Computed values

[MACE-MPA-0 (machine-learned potential)] pyrite-type palladium diarsenide: V/N = 18.8 Å^3/atom [expt.: volume 17.87 Å³/atom (diffraction)]
[r2SCAN meta-GGA] orthorhombic strontium hafnate [Pnma, #62], (001)-oriented surface, thickness t = 8.6 Å: ionization potential = 6.00 eV
[DFT (PBE)] lithium iron nitride [C2/c, #15]: near-Fermi-level density of states (DOS, window half-width ≈ 0.4 eV) = 0.354 states/eV per atom, degree of spin polarisation around EF = -40.63 %, highest spin magnetic moment among all atomic sites = 0.805 μ_B
[PBE+D3(BJ)] TiMoS4 [Pm]: a-axis length = 5.634 Å, lattice constant b = 3.200 Å, length of lattice vector c = 6.055 Å, calculated density = 4.346 g/cm3, average nearest-neighbour interatomic distance = 2.398 Å, lattice angle β of the conventional cell = 107.8 degrees
[DFT (PBEsol)] CdHgSeTe [P3m1, #156], (11-20)-oriented surface, thickness t = 8.8 Å: theoretical lowest direct bandgap = 1.345 eV
[optB88-vdW] Cs4Sn3PbI12 [Im-3m, #229]: formation energy from the elements = -1.32 eV per atom
[DFT (PBE)] Y3In2N5 [R-3m, #166]: a-axis length = 3.450 Å, length of lattice vector c = 40.83 Å, calculated density = 6.705 g/cm3, average nearest-neighbour interatomic distance = 2.407 Å, separation of the closest pair of atoms = 2.401 Å
[SCAN] HfGeO4 [P21/c]: V/N = 10.8 Å^3/atom [expt.: HfGeO4 (I41/a): volume 10.34 Å³/atom (diffraction)]
[PET-MAD-S 1.6 (machine-learned potential)] HfZrB4 [Immm]: shear modulus (VRH average) = 202.3 GPa, E_VRH = 449.1 GPa, highest Γ-point phonon frequency of the simulation cell = 706.8 1/cm, excess enthalpy over a mechanical mixture of P6/mmm HfB2 and P6/mmm ZrB2 = -1.502 meV per atom, Poisson's ratio (Hill) = 0.110, longitudinal sound speed in the polycrystalline material = 7.312 km/s [expt.: HfZrB4 (alloy, P6/mmm): Young's modulus 528.2 GPa (98% dense, micro-indentation)]
[rev-vdW-DF2] WMoSe3Te [P3m1, #156], V_{W}^{0} center, 24-site supercell: mean outward NN displacement Δr around the defect = -0.003 Å, maximum change in position of a host atom = 0.357 Å
[DFT (PBE)] Fe2PtNi [Pmmm], (110) surface, 6.4 Å film: magnetic moment per atom = 1.73 Bohr magnetons per atom
[DFT (PBE)] ordered Mg0.75Zn0.25O [Pm-3m, #221], V_{Mg}^{0} center, 32-site supercell (remark: doubtful: the moment doesn't fit the electron count, so bands are partly filled on this k-mesh): net spin magnetization integrated over the cell = 0.738 μ_B, highest spin magnetic moment among all atomic sites = 0.048 μ_B
[GFN1-xTB (tight binding)] Si4CGe3 [Cm, #8], V_{Si}^{0} center (site 1 of 4), 32-site supercell: near-Fermi-level density of states (DOS, window half-width ≈ 0.4 eV) = 0.237 states/eV per atom
[DFT (PBEsol)] MnCoAs [P4/nmm, #129], (100)-oriented surface, thickness t = 9.0 Å: highest spin magnetic moment among all atomic sites = 3.348 μ_B
[DFT (PBEsol)] CdAl2SO3 [R-3m, #166], Ag_{Cd} center, 1-in-4 replacement (remark: doubtful: the moment doesn't fit the electron count, so bands are partly filled on this k-mesh): net spin magnetization integrated over the cell = 0.693 μ_B, highest spin magnetic moment among all atomic sites = 0.152 μ_B
[MACE-MPA-0 (machine-learned potential)] InGaAlAsSb2 [C222, #21]: shear modulus (VRH average) = 15.79 GPa, E_VRH = 42.81 GPa, highest Γ-point phonon frequency of the simulation cell = 234.4 1/cm, Poisson's ratio (Hill) = 0.356, longitudinal sound speed in the polycrystalline material = 3.393 km/s, transverse wave speed cT in a polycrystalline solid = 1.604 km/s
[vdW-DF] Mo4S5Se3 [P3m1], In substituting for Mo (site 1 of 4), 1 in 12 (remark: doubtful: it includes the strain energy of another functional's geometry): energy of substitution = 4.24 eV
[r2SCAN meta-GGA] monoclinic LaTaO4 [P21/c]: theoretical band gap Eg = 3.99 eV
[DFT (PBE)] HfZrPt2Se8, nanosheet: theoretical band gap Eg = 0.89 eV
[r²SCAN+D3(BJ)] TiNbB2 [Amm2], Ta substituting for Ti, 1 in 7: energy of substitution = -0.06 eV
[AM05] PdCoIr2Si8 [Cmmm, #65], Fe_{Ir} center, 1-in-4 replacement: near-Fermi-level density of states (DOS, window half-width ≈ 0.4 eV) = 0.326 states/eV per atom
[DFT (PBE)] Ti4VCN4 [R3m, #160]: near-Fermi-level density of states (DOS, window half-width ≈ 0.4 eV) = 0.468 states/eV per atom
[PET-OMat-S (machine-learned potential)] CuTaO3 [R-3c, #167], (11-20)-oriented surface, thickness t = 10.3 Å: surface formation energy = 0.71 J/m²
[r²SCAN+D3(BJ)] Hf3SSe5 [Cm, #8], nanosheet, layer count 1: ionization potential = 5.96 eV
[PBE+D3(BJ)] Mo2SSe2Te [P3m1, #156], Bi_{Te} center, 1-in-4 replacement: a-axis length = 3.302 Å, length of lattice vector c = 12.76 Å, mean dopant–neighbour distance over the 3 closest atoms = 2.878 Å, relative variation of the volume per atom = 0.251 %
[HSE06@PBE] Ga5AlP6 [Cm], (010) surface, 11.5 Å film: theoretical band gap Eg = 1.76 eV
[PET-OMat-S (machine-learned potential)] vacancy-ordered double perovskite rubidium hexachloroplatinate, Cs_{Rb} center, 1-in-8 replacement: energy of substitution = -0.14 eV
[DFT (PBE)] Ta5Nb [P2/m, #10], (100)-oriented surface, thickness t = 11.4 Å: electron work function = 4.05 eV
[MACE-MPA-0 (machine-learned potential)] CoB [Pnma]: V/N = 7.8 Å^3/atom [expt.: volume 7.86 Å³/atom (diffraction)]
[r2SCAN meta-GGA] Sc3InAlN5 [Imm2, #44], (010)-oriented surface, thickness t = 9.0 Å: conduction band minimum below the vacuum level = 2.75 eV
[PBE+D3(BJ)] TiS2 [P-3m1]: a-axis length = 3.356 Å, length of lattice vector c = 5.513 Å, calculated density = 3.459 g/cm3, average nearest-neighbour interatomic distance = 2.408 Å, average spacing between neighboring layers = 5.513 Å [expt.: a = 3.407, c = 5.695 Å (1T, CdI2-type), density 3.22 g/cm³ (293 K)]
[r2SCAN meta-GGA] α-SnO [P4/nmm], sheet, 1 layer: theoretical band gap Eg = 3.41 eV [expt.: SnO (P4/nmm): optical gap 4.2 eV (nanostructure, 1 layer, electron energy-loss onset)]